Computed values

HSE06 hybrid DFT predicts that IrCu3 [Pm-3m] has a calculated VBM–CBM gap of 0.00 eV. r2SCAN meta-GGA predicts that NaAl2S3I [Cm] (on the lattice of AgAl2S3I) has a calculated VBM–CBM gap of 2.75 eV. HISS gives TiO2-II [Pbcn] (+1.2% uniaxial strain along [010]) a calculated VBM–CBM gap of 4.92 eV. Measurements on TiO2 (Pbcn) find a band gap of 3.18 eV (powder, nanostructure, valence-loss EELS and UV-VIS diffuse reflectance). HSE06 hybrid DFT predicts that Y2CuAl3 [P3m1] has a calculated VBM–CBM gap of 0.00 eV. GW (G0W0@HSE06) predicts that Cu2CdSiSeTe3 [Cm] (-1% uniaxial strain along [100]) has a calculated VBM–CBM gap of 1.27 eV. HSE06 hybrid DFT gives Nb6Pt3CuNi2 [C2/m] (at 20 GPa) a calculated VBM–CBM gap of 0.00 eV. r2SCAN meta-GGA predicts that AlN (+3.38% shear strain between [0001] and [11-20]) has a calculated VBM–CBM gap of 4.82 eV. Experimentally, unstrained AlN (adamantine, P63mc) has a band gap of 6.2 eV (300 K). HSE06 hybrid DFT gives MgTlO6Br [P312] (remark: doubtful) a calculated VBM–CBM gap of 1.16 eV. WC gives Si [Ia-3] (-0.8% biaxial strain in the (001) plane) a calculated VBM–CBM gap of 0.00 eV. Measurements on unstrained Si (BC8, Ia-3) find a band gap of 0.03 eV (direct). GW (G0W0@HSE06) predicts that LiNCO [Cmcm] has a calculated VBM–CBM gap of 8.07 eV. HSE12s predicts that NiSi2 [Fm-3m] (+3.6% biaxial strain in the (111) plane) has a calculated VBM–CBM gap of 0.00 eV. HSE06 hybrid DFT predicts that Ga2Sc2AlN5 [R3m] (at 9 GPa) has a calculated VBM–CBM gap of 1.82 eV. HSE12s predicts that MoPt2-type VNi2 (+0.8% biaxial strain in the (010) plane) has a calculated VBM–CBM gap of 0.00 eV. HSE06 hybrid DFT predicts that InGa5BP7 [R3m] has a calculated VBM–CBM gap of 0.72 eV. WC gives LaNi2Ga2 [I4/mmm] (on the lattice of LaAg2Ga2) a calculated VBM–CBM gap of 0.00 eV. r2SCAN+SOC gives Ga2AlSbTe3 [Cm] (on the lattice of Ga2AlAsTe3) a calculated VBM–CBM gap of 0.41 eV.